Simulation summary

Q: What does r²SCAN give for Ag<sub>3</sub>P<sub>16</sub>I<sub>3</sub> in Pmn2<sub>1</sub>, orthorhombic?
A: The ΔH<sub>f</sub> is -0.1 eV atom⁻¹.

Q: What does HSE give for AcMgGeH in P-6m2, hexagonal?
A: The net magnetic moment μ is 0.0 Bohr magnetons per atom.

Q: What does r2SCAN+rVV10 give for Rh<sub>3</sub>InPb<sub>2</sub> in P6/mmm, hexagonal?
A: The ρ is 11.44 g/cm³, the energy relative to the most stable decomposition products is 55 meV per atom, the cohesive energy E<sub>c</sub> is 4.60 eV atom⁻¹ and the D(E<sub>F</sub>) is 0.52 per eV per atom.

Task: estimate the RPBE result for lithium borofluoride in I4<sub>1</sub>/amd, tetragonal (compare: structure).
Answer: V<sub>0</sub> (RPBE) 16.03 Å3/atom and RPBE formation energy -2.841 eV atom⁻¹
When LiBF4 (P3121) is measured, the volume is 12.67 Å³/atom (200 K, diffraction) and the formation enthalpy is -1843 kJ/mol (298.15 K, National Bureau of Standards critical evaluation of thermochemical measurements).